CeRhSn2 (Cmcm): theory against experiment

Band gap. Calculations give 0.00 eV with r2SCAN. Experiment gives 0 eV (a metal, no gap).